Computed values

rhombohedral Ga2PSb (space group No. 160) was studied in DFT-HSE06, where its calculated lowest direct band-gap energy E_dir equals 0.188 eV.

Within DFT-r2SCAN, tetragonal Zn2OS (space group No. 122) is found to have an electron effective mass of 0.18 m_e.

cubic perovskite BZO was studied in HSE06+BSE, where its real part of the complex refractive index at 589 nm with excitonic effects equals 2.238.

As measured, Ti3La4O12 (R-3) has a volume of 12.33 Å³/atom (diffraction). rhombohedral Ti3La4O12 (space group No. 148) was studied in DFT-r2SCAN, where its volume equals 12 Å^3/atom.

tetragonal CaBaO2 (space group No. 123) was studied in r2SCAN+SOC, where its volume equals 18 Å^3/atom.

VTaC2 (space group R-3m) was studied in DFT-PBEsol, where its calculated bandgap energy equals 0.0 eV.

Within DFT-PBEsol, tetragonal PbAg2SrS4 (space group No. 121) (+0.75% strain applied along the [100] axis) (remark: without LO-TO splitting) is found to have a highest Γ-point phonon frequency of 315 cm⁻¹.

Within DFT-r2SCAN, tetragonal CuNiRhTa (space group No. 119) is found to have a lowest zone-center optical phonon frequency (negative if imaginary) of 146.6 cm⁻¹.